hybrid DFT (HSE06) run on In2AlN3 in P3m1 finished: calculated largest energy gap near the Fermi level = 1.310 eV, calculated E_gap (HOMO-LUMO) = 1.310 eV
hybrid DFT (HSE06) run on AlGa₂InO₆ in R3, Pb-for-Al substitution, sublattice concentration 1/4 finished: calculated largest energy gap near the Fermi level = 1.967 eV, calculated E_gap (HOMO-LUMO) = 0.668 eV, M_tot per cell = 0.993 Bohr magnetons, largest atomic spin magnetic moment = 0.288 Bohr magnetons
DFT (LDA) run on Ag₂AlGaS₄ in I-4, neutral Al on the Ga site, periodic cell with 32 atoms finished: calculated largest energy gap near the Fermi level = 1.350 eV, calculated E_gap (HOMO-LUMO) = 1.350 eV
r²SCAN0 run on wurtzite CdS in P6₃mc finished: calculated largest energy gap near the Fermi level = 3.229 eV, calculated E_gap (HOMO-LUMO) = 3.229 eV [observed: band gap 2.45 eV (wurtzite, direct)]
HSE06@PBE run on PbSb2O3S3 in Cm, neutral Sb vacancy, 27-atom cell (remark: doubtful) finished: calculated largest energy gap near the Fermi level = 1.107 eV
LAK run on H₆SiZn in Imma, O-for-H substitution (next to 1 Si), sublattice concentration 1/24 finished: calculated largest energy gap near the Fermi level = 2.143 eV, calculated E_gap (HOMO-LUMO) = 0.000 eV
hybrid DFT (HSE06) run on Cl₆Cs₂Re in Fm-3m, W-for-Re substitution, sublattice concentration 1/4 (remark: doubtful: the run may have ended in a false, metastable or unconverged electronic or spin state) finished: calculated largest energy gap near the Fermi level = 1.609 eV, calculated E_gap (HOMO-LUMO) = 1.609 eV, M_tot per cell = 7 Bohr magnetons, largest atomic spin magnetic moment = 1.887 Bohr magnetons
PBEsol+D3 run on SnSiO4 in P-421m, neutral Sn vacancy, 24-atom cell finished: calculated largest energy gap near the Fermi level = 1.501 eV, calculated E_gap (HOMO-LUMO) = 0.000 eV
WC run on ilmenite NiO₃Ti in R-3, Fe-for-Ni substitution, x_Fe = 25% (remark: not the ground state) finished: calculated largest energy gap near the Fermi level = 0.746 eV, calculated E_gap (HOMO-LUMO) = 0.000 eV
HSE06@PBE run on BN in P-6m2 finished: calculated largest energy gap near the Fermi level = 5.678 eV, calculated E_gap (HOMO-LUMO) = 5.678 eV [observed: optical gap 6.04 eV (deep-UV cryogenic micro-photoluminescence of the exciton)]
DFT-PBEsol run on Ba₃S₄Sr in Pm-3m, neutral Sr monovacancy, periodic cell with 32 atoms (remark: doubtful: the moment doesn't fit the electron count, so bands are partly filled on this k-mesh) finished: calculated largest energy gap near the Fermi level = 2.302 eV, calculated E_gap (HOMO-LUMO) = 0.000 eV
HSE06@PBE run on Pb₃S₂Se in P-3m1, neutral S on the Se site, periodic cell with 36 atoms finished: calculated largest energy gap near the Fermi level = 0.620 eV, calculated E_gap (HOMO-LUMO) = 0.620 eV